[r2SCAN meta-GGA] BaCaRh2H6 in P4/mmm: E_form = -0.6 eV atom⁻¹
[vdW-DF3-opt2] NbMoS4 in P-6m2: E_form = -1.0 eV atom⁻¹
[r2SCAN meta-GGA] Ba3Hf3O6(BO3)2 in P-62m, no. 189: E_form = -3.4 eV atom⁻¹
[r2SCAN meta-GGA] GaAlS2 in C2/m, no. 12: E_form = -0.8 eV atom⁻¹
[r2SCAN meta-GGA] PdBi in P213, no. 198: E_form = -0.1 eV atom⁻¹
[HSE06 hybrid DFT] CuBO2 in Cc: E_form = -1.7 eV atom⁻¹
[r²SCAN+rVV10] FrBaP in P4/nmm, no. 129: E_form = -0.9 eV atom⁻¹
[r²SCAN+rVV10] delafossite PdRhO2: E_form = -0.8 eV atom⁻¹
[r²SCAN+rVV10] GaO(OH) in P21/m: E_form = -1.7 eV atom⁻¹ [measured: GaO(OH) (Pnma): formation enthalpy = -705.1 kJ/mol (powder, from solubility measurements and heat-capacity entropy)]
[r²SCAN+rVV10] Be4Si2O7(OH)2 in Cmc21: E_form = -2.7 eV atom⁻¹
[DFT (PBEsol)] PdIn2Te3 in Immm, no. 71: E_form = -0.3 eV atom⁻¹
[HSE06 hybrid DFT] chalcopyrite ZnSnAs2 in I-42d: E_form = -0.3 eV atom⁻¹ [measured: formation enthalpy = -58.6 kJ/mol]
[r²SCAN+rVV10] BaTl2Bi2S2 in R-3m, no. 166: E_form = -0.9 eV atom⁻¹
[r²SCAN+rVV10] Cd(OH)Br in P3m1, no. 156: E_form = -1.2 eV atom⁻¹
[LAK] Li2ZnSi in F-43m, no. 216: E_form = -0.2 eV atom⁻¹
[PBE+D3] BaIrN in P4/mmm, no. 123: E_form = -0.6 eV atom⁻¹